First-principles data

compound  space group  case  measured  functional  volume [A^3/atom]
NiPtFeMn  #47  -  -  PBE  13.1
rock-salt SnSb  -  +0.5% strain applied along the [001] axis  unstrained SnSb (Fm-3m): volume = 28.79 Å³/atom (diffraction)  PBEsol  28.3